monoclinic ZrCl4 [No. 13]; r2SCAN-L; formation energy from the elements -2.04 eV/atom [expt.: formation enthalpy = -230 kcal/mol, or -1.99 eV/atom (298 K)]
B1 RbBr; vdW-DF-cx; orientation-averaged shear modulus G 6.68 GPa; aggregate Young's modulus 17.1 GPa; Poisson coefficient ν in the isotropic approximation 0.279; second-order elastic constant C11 33.5 GPa; second-order elastic constant C12 2.6 GPa; second-order elastic constant C13 2.6 GPa [expt.: shear modulus = 6.5 GPa (298 K, Hill average of single-crystal elastic constants, ultrasonic), Young's modulus = 17 GPa (polycrystal, 298 K), Poisson's ratio = 0.298 (rock salt, single crystal, 295 K, Hill average of single-crystal constants, ultrasonic pulse), C11 = 38.63 GPa (4.2 K), C12 = 4.74 GPa]
monoclinic Pb2O3 [No. 14]; B3LYP; calculated smallest direct gap 2.52 eV
tetragonal Cs2Ag2TiS4 [No. 132], r2SCAN+rVV10 optimized structure; an optimally tuned hybrid with spin-orbit coupling; calculated energy gap 2.96 eV [expt.: optical gap = 2.44 eV (at an unstated temperature, from optical measurements)]
β-K3AlF6; HSEsol; calculated energy gap 8.85 eV
monoclinic AsSeI [No. 14], r2SCAN+rVV10 optimized structure; r2SCAN0; calculated smallest direct gap 2.94 eV
Cs3Bi2Br9 [P-3m1]; PBEsol; formation energy from the elements -1.25 eV/atom
scheelite-type CaMoO4; PET-MAD (a learned potential that was trained on r2SCAN), at its own relaxed structure and not DFT's; volume 13.0 Å³/atom [expt.: volume = 12.98 Å³/atom (diffraction)]